{"compound": "β-GeO8P2Sr", "method": "DFT (r2SCAN)", "remark": "without LO-TO splitting", "highest optical phonon frequency at Γ [cm^-1]": 1208}
{"compound": "BaLaPd2As2", "space_group": "P-3m1", "method": "hybrid DFT (HSE06)", "density of states within about 0.2 eV of the Fermi energy [states/eV per atom]": 0.215}
{"compound": "CGaMo2 MAX phase", "space_group": "P6_3/mmc", "method": "SevenNet-0 (machine-learned potential)", "V/N [A^3/atom]": 13.5}
{"compound": "LaPtGeN", "space_group": "P4/nmm", "method": "TM", "density of states within about 0.2 eV of the Fermi energy [states/eV per atom]": 0.352}
{"compound": "CoP2RhSr", "space_group": "I-4m2", "method": "hybrid DFT (HSE06)", "density of states within about 0.2 eV of the Fermi energy [states/eV per atom]": 0.326, "G_Hill [GPa]": 59.38, "Young's modulus (Voigt–Reuss–Hill average) [GPa]": 149.2, "elastic tensor component C11 [GPa]": 227.0, "elastic tensor component C12 [GPa]": 86.81, "elastic tensor component C13 [GPa]": 57.60}
{"compound": "CdHfN2", "space_group": "R-3m", "system": "-0.8% biaxial strain in the (0001) plane", "method": "HSE12", "V/N [A^3/atom]": 12.3}
{"compound": "InPd3Sn2", "space_group": "Cmmm", "method": "HISS", "density of states within about 0.4 eV of the Fermi energy [states/eV per atom]": 0.221}
{"compound": "NbMoSi", "space_group": "P-62m", "method": "HISS", "V/N [A^3/atom]": 15.0}
{"compound": "BaAgZn2Ga", "space_group": "Imm2", "system": "at 1 GPa", "method": "DFT (r2SCAN)", "V/N [A^3/atom]": 22.2}
{"compound": "BaLiSb2Tl", "space_group": "I-4m2", "system": "keeping the LiBaInSb2 lattice", "method": "DFT (r2SCAN)", "density of states within about 0.2 eV of the Fermi energy [states/eV per atom]": 0.083}
{"compound": "rock-salt calcium oxide", "space_group": "Fm-3m", "method": "DFT-PBEsol", "remark": "without LO-TO splitting", "highest optical phonon frequency at Γ [cm^-1]": 277, "observed": "highest zone-centre phonon = 295 cm⁻¹ (infrared dielectric response)"}
{"compound": "NiRu3Cu8", "space_group": "P-3m1", "system": "on the lattice of Co3NiCu8", "method": "DFT (r2SCAN)", "mean nearest-neighbour (NN) spacing [Å]": 2.470, "⟨d⟩ from the Ru site to its 12 NNs [Å]": 2.534}
{"compound": "BaInPdSi2", "space_group": "I4mm", "method": "DFT-PBEsol", "V/N [A^3/atom]": 21.8}
{"compound": "ordered ZnSi0.75Ge0.25N2", "space_group": "P1", "system": "1.5 GPa", "method": "PBE0", "calculated smallest direct gap [eV]": 5.416}
{"compound": "Pd3TeS4Se", "space_group": "R3", "method": "PBEsol+DMFT", "largest long-lived d-shell local moment in the paramagnetic state [Bohr magnetons]": 0.052, "largest instantaneous d-shell magnetic moment [Bohr magnetons]": 0.960, "quasiparticle mass enhancement": 1.037}
{"compound": "ordered Ge0.25Si0.75", "space_group": "P-4m2", "system": "1.5 GPa", "method": "Tersoff (force field)", "V/N [A^3/atom]": 20.3}